| Crystal | Space group | Case | lab value | Theory | Remark | Result |
|---|---|---|---|---|---|---|
| ZnHg2Cd2Te5 | #44 | - | - | Stillinger-Weber (force field) | - | lowest q = 0 optical phonon frequency ν_opt (minus sign if imaginary) 32.56 cm^-1 |
| LaZn3Ga | I4mm | - | - | DFT (PBEsol) | - | bulk modulus K 81 GPa |
| NaAuF4 | I4/mcm | - | a = 5.64, c = 10.49 Å (KBrF4 type, X-ray powder diffraction), density 5.88 g/cm³ (KBrF4 type, powder, X-ray density) | HSE06 hybrid DFT | - | lattice constant a 5.717 Å; c lattice constant 10.57 Å; crystal density 5.692 g/cm3; average nearest-neighbor distance 2.018 Å |
| CH4 | I-43m | - | - | vdW-DF-C09 | without LO-TO splitting | maximum zone-center phonon frequency (no LO-TO splitting) 3032 cm^-1 |
| TaMoRhPt | Pmmm | - | - | HSE06 hybrid DFT | - | transverse sound velocity vt of the polycrystalline aggregate 3.132 km/s; ΘD (elastic) 419.6 K |
| PtSn3S4Se2Te2 | #1 | - | - | r2SCAN+D3(BJ) | - | V/N 25.0 Å³ per atom |
| Ti3C | #167 | - | - | DFT (PBEsol) | - | V/N 14.0 Å³ per atom |
| Al2PdZr | #63 | - | - | PET-OMat-S (machine-learned potential) | without LO-TO splitting | maximum zone-center phonon frequency (no LO-TO splitting) 375 cm^-1 |
| ordered Zr1.5Ti1.5C2 | #5 | - | - | HSE06 hybrid DFT | - | ΔEf -0.70 eV per atom |
| CuC2N3 (copper(I) dicyanamide) | #63 | - | - | DFT-LDA | - | electron band mass 0.31 m0 |
| ZnPbNa2F6 | #225 | - | - | r2SCAN meta-GGA | - | calculated band-gap energy 3.67 eV |
| C2BiSbO6 | #160 | - | - | rVV10 | - | highest phonon frequency at q = 0 for the cell used in the calculation 1410 cm^-1 |
| Zn2Cu2LaMg | #164 | with the lattice vectors of MgLaAu2Zn2 | - | HSE06 hybrid DFT | - | calculated band-gap energy 0.00 eV |
| ScGa3Zn2O8 | #166 | - | - | DFT (PBEsol) | - | elastic tensor component C13 111.9 GPa; elastic tensor component C33 308.1 GPa; elastic tensor component C44 66.90 GPa; νH 0.313; polycrystalline P-wave velocity 6.998 km/s; transverse sound velocity vt of the polycrystalline aggregate 3.653 km/s |
| In2Mg2NaBa | #164 | with the lattice vectors of BaCaMg2In2 | - | r2SCAN meta-GGA | - | density of states N(E) averaged over approximately EF ± 0.2 eV 0.597 states/eV per atom; isotropically averaged Drude plasma energy 3.616 eV; in-plane Drude plasma frequency 4.053 eV; unscreened plasma frequency along c 2.525 eV; ⟨ρλ⟩ (orientational average) 20.34 10⁻¹⁶ Ω m²; in-plane ρ0 × λ (⊥ c) 16.54 10⁻¹⁶ Ω m² |
| CoPdW | #63 | - | - | DFT (PBEsol) | - | V/N 13.2 Å³ per atom |
| SrY2Se4 | Fd-3m | - | - | PET-OMAD-S (machine-learned potential) | without LO-TO splitting | maximum zone-center phonon frequency (no LO-TO splitting) 208 cm^-1 |
| Bi2Sn2Te2S3 | #8 | - | - | AM05 | - | ΔEf -0.24 eV per atom |
| AlPd2Mg2 | #71 | +1% strain applied along the [001] axis | - | HSE06 hybrid DFT | - | V/N 17.6 Å³ per atom |
| La4Se3SAt4 | #8 | - | - | PET-MAD-S 1.6+D3(BJ) (machine-learned potential) | - | Voigt–Reuss–Hill shear modulus 8.45 GPa; VRH Young's modulus 22.09 GPa; highest phonon frequency at q = 0 for the cell used in the calculation 245.0 cm^-1; mixing energy relative to LaSAt and LaSeAt in the R-3m structure 3.356 meV atom⁻¹; νH 0.307 |
| Zn2Au2Pd | #166 | pressure: 4.5 GPa | - | HSE06 hybrid DFT | - | V/N 15.2 Å³ per atom |
| SnCd4Te5 | #139 | - | - | MACE-MPA-0 (machine-learned potential) | - | elastic tensor component C44 16.27 GPa; νH 0.301; polycrystalline P-wave velocity 3.153 km/s; transverse sound velocity vt of the polycrystalline aggregate 1.681 km/s; ΘD (elastic) 180.7 K |
| Mg4LiAg2 | R-3m | on the lattice of Mg4PdAg2 | - | DFT (PBEsol) | - | ρ(300 K) 5.8 uOhm cm |
| ScY3Mg2 | #123 | - | - | optB86b-vdW | - | density of states N(E) averaged over approximately EF ± 0.2 eV 1.537 states/eV per atom |
| Al2InNP2 | #119 | -1.5% strain applied along the [001] axis | - | WC | - | V/N 17.6 Å³ per atom |
| Au4MnZr | #12 | - | - | r2SCAN meta-GGA | without LO-TO splitting | maximum zone-center phonon frequency (no LO-TO splitting) 198 cm^-1 |
| wurtzite BeO | P63mc | +1% biaxial strain in the (10-10) plane | unstrained BeO (P63mc): volume 6.90 Å³/atom (diffraction) | MS-B86bl | - | V/N 7.2 Å³ per atom |
| TaAsO | P21/c | - | - | SevenNet-0 (machine-learned potential) | doubtful: it relaxed to a cell whose proportions differ from the given one's by over 8% | ΔEf -1.25 eV per atom |
| RuGeSi | #189 | - | - | DFT (PBEsol) | - | V/N 14.4 Å³ per atom |
| hexagonal molybdenum phosphide | - | - | bulk modulus 213 GPa (WC-type hexagonal, powder, 300 K, high-pressure synchrotron XRD) | PET-OMAD-S (machine-learned potential) | - | bulk modulus K 218 GPa |
| chalcopyrite ZnGeAs2 | I-42d | - | volume 22.40 Å³/atom (diffraction) | r2SCAN meta-GGA | - | V/N 22.5 Å³ per atom |
| As4O2SeS3 | #1 | - | - | DFT-LDA | doubtful: it includes the strain energy of another functional's geometry | mixing energy relative to As2OS2 and As2OSe2 in the P1 structure 6.279 meV atom⁻¹ |